Crystal	Symmetry	Functional	Remark	Bulk modulus [GPa]	expt.
VTa4HfC6	P-3m1	PET-OMAD-S (machine-learned potential)	-	289	-
InGaSb2	P3m1	PET-OMAD-S (machine-learned potential)	-	44	-
ZnSnCl6	R-3	PBEsol	-	29	-
TaRh7	Fm-3m	PBEsol	-	292	-
AlGaSb2O8	P2	PBEsol	-	202	-
BaAu2P4	I4/mmm	HSE06	-	83	-
LuInSb2O8	Cm	PBEsol	-	140	-
BeS	P42/mnm	LDA	-	94	BeS (F-43m): bulk modulus = 105 GPa
La2Rh3Zn	R-3m	PET-MAD-S 1.6 (machine-learned potential)	-	109	-
Y2RhNi	P4/mmm	HSE06	-	99	-
Ta2GeC	P6_3/mmc	PET-OMat-S (machine-learned potential)	-	207	-
Mn3Fe	Pm-3m	r2SCAN	-	311	-
In5GaAs3Sb3	P3m1	PBEsol	-	49	-
CuAl2SbSe2	I-4m2	PET-OMAD-S (machine-learned potential)	-	63	-
Pb2CoZnO2Se2	P3m1	SevenNet-0 (machine-learned potential)	not the ground state	46	-
W (tungsten)	Pm-3n	PET-OMAD-S (machine-learned potential)	-	305	W (Im-3m): bulk modulus = 307 GPa
Te	R-3	PET-OMAD-S (machine-learned potential)	-	23	Te (trigonal, P3121): bulk modulus = 22 GPa
ScSnIO6	P312	MACE-MPA-0 (machine-learned potential)	-	77	-
SrZrSb	I4/mmm	MACE-MPA-0 (machine-learned potential)	-	45	-
Ba2HfS2Te2	I4/mmm	PBEsol	-	51	-
CsCO3	R-3c	PBEsol	-	13	-
W2CSi	Pmn21	MACE-MPA-0 (machine-learned potential)	-	236	-
AlB3P2Sb2	Cmm2	PET-OMAD-S (machine-learned potential)	-	102	-
CuAl2S3Br	Cm	PET-MAD-S 1.6 (machine-learned potential)	-	47	-